formula; symmetry; case; method; remark; result; observed
Sc2In; P63/mmc; -3.6% (10-10) biaxial strain, out-of-plane dimension fixed; SCAN; -; calculated bandgap 0.00 eV; -
ZrN; P63/mmc; (11-20) biaxial strain, ε = -1.5%; SCAN; -; "density of states within about 0.2 eV of the Fermi energy 0.246 states/eV per atom; strain energy 10.13 meV/atom; mean in-plane stress (negative in compression) -9.061 GPa"; -
rutile-type RuO2; -; at a pressure of 1.5 GPa; PET-MAD-S 1.6 (machine-learned potential); -; volume per atom 10.3 A^3/atom; RuO2 (P42/mnm) at ambient pressure: volume = 10.46 Å³/atom (diffraction)
ordered CsAuBr2.5Cl0.5; Fmm2; (001) biaxial strain, ε = +3%; HSE06@PBE; -; calculated bandgap 1.54 eV; -
ordered Bi2Te0.5Se0.5; P-3m1; -; GGA-PBEsol; -; density of states within about 0.4 eV of the Fermi energy 0.464 states/eV per atom; -
Ca2Cd3As3; P4mm; -; DFT-LDA; doubtful: it includes the strain energy of another functional's geometry; heat of formation -0.46 eV atom⁻¹; -
Sr3HfTi2O9; P4/mmm; -2.4% uniaxial strain parallel to [001]; r2SCAN meta-GGA; doubtful; harmonic mean of the directional hole effective masses 1.242 m₀; -
C16 Zr2Ni; -; +3% (001) biaxial strain, out-of-plane dimension fixed; GGA-PBE; -; "density of states within about 0.2 eV of the Fermi energy 1.231 states/eV per atom; strain energy 27.31 meV/atom; mean in-plane stress (negative in compression) 7.440 GPa"; -